Calculated properties

DFT-HSE06 predicts that orthorhombic germanium dioxide (GeO2) in No. 62 has a calculated max. energy gap near EF of 4.871 eV and a calculated occupied-unoccupied gap of 4.871 eV. Measurements on GeO2 (rutile, P42/mnm) find a band gap of 4.68 eV (10 K, optical absorption).

DFT-r2SCAN predicts that a neutral Mn-site vacancy (V_{Mn}) in tetragonal Cu2MnS4Si in No. 121 (periodic cell with 32 atoms) has a calculated max. energy gap near EF of 1.095 eV and a calculated occupied-unoccupied gap of 0.000 eV.

revPBE0 predicts that RbAlS2 in C2 has a calculated max. energy gap near EF of 5.208 eV and a calculated occupied-unoccupied gap of 5.208 eV.

DFT-HSE06 predicts that Br on the Te site (Br_{Te}) (next to 4 Hg) in tetragonal ordered Cd0.2Hg0.8Te in No. 82 (x_Br = 20%) has a calculated max. energy gap near EF of 0.306 eV and a calculated occupied-unoccupied gap of 0.000 eV. Experiment gives undoped Cd0.2Hg0.8Te (alloy, F-43m) a band gap of 0.16 eV (298 K, optical absorption).